Simulation summary

## BaMgCd [P-6m2], cell parameters taken from BaMgAg
BLYP results
density of states within about 0.2 eV of the Fermi energy: 0.909 states/eV per atom
average band velocity magnitude at E_F: 4.177 10⁵ m/s

## AlIn3Se4 [Pm-3m]
MACE-MPA-0 (machine-learned potential) results
bulk elastic modulus: 33 GPa

## Co5Al4Ge [P4/mmm]
r2SCAN results
magnetization M: 0.2 μB per atom

## Be3ZnSe4 [P-43m], at 10 GPa
r2SCAN results
remark: without LO-TO splitting
highest Γ-point phonon frequency: 620 1/cm

## NiSiO3 [R3c]
PET-OMat-S (machine-learned potential) results
C44: 113.3 GPa
VRH Poisson's ratio: 0.259
longitudinal sound velocity v_l (polycrystalline): 8.727 km/s
shear sound speed (polycrystalline): 4.979 km/s
θ_D from elastic constants: 801.8 K

## Hg4SSe2Te [I-42m]
Stillinger-Weber (force field) results
lowest q = 0 optical phonon frequency ν_opt (minus sign if imaginary): 59.94 1/cm

## hexagonal gadolinia [P-3m1]
PET-OMat-S (machine-learned potential) results
volume per atom: 14 A^3/atom
measured: Gd2O3 (Ia-3): volume = 15.70 Å³/atom (diffraction)

## Zr2PtS4Se2 [P3m1]
MACE-MPA-0+D3(BJ) (machine-learned potential) results
E_f: -1.2 eV/atom

## Sc3SbTe2 [Immm]
PBEsol results
θ_D from elastic constants: 284.4 K

## ScAgS2 [R-3m]
r2SCAN+D3(BJ) results
average high-frequency dielectric constant: 6.412
long-wavelength index of refraction (isotropic average): 2.532
optical anisotropy Δn (n_e − n_o): 0.144

## MgTaCu2 [Pmmm]
r2SCAN results
shear sound speed (polycrystalline): 2.353 km/s
θ_D from elastic constants: 318.6 K

## Be2CuAlTe4 [I-42m], at 4.5 GPa
PBEsol results
lowest q = 0 optical phonon frequency ν_opt (minus sign if imaginary): 69.68 1/cm
average high-frequency dielectric constant: 8.749
long-wavelength index of refraction (isotropic average): 2.958

## ZnSnCl6 [R-3]
r2SCAN results
volume per atom: 23 A^3/atom

## Li2TlGaTe4 [I-4], +2% [001] uniaxial strain
PBEsol results
E_strain: 0.770 meV/atom
stress along the uniaxial loading direction (positive for tension): 0.407 GPa

## Na2YBiO4 [P2/m]
PBEsol results
bulk elastic modulus: 81 GPa

## IrCu3 [Pmmm]
r2SCAN results
density of states within about 0.2 eV of the Fermi energy: 0.647 states/eV per atom
average band velocity magnitude at E_F: 4.838 10⁵ m/s
direction-averaged Drude plasma frequency: 6.418 eV
ρ × λ (directional average): 7.223 10⁻¹⁶ Ω m²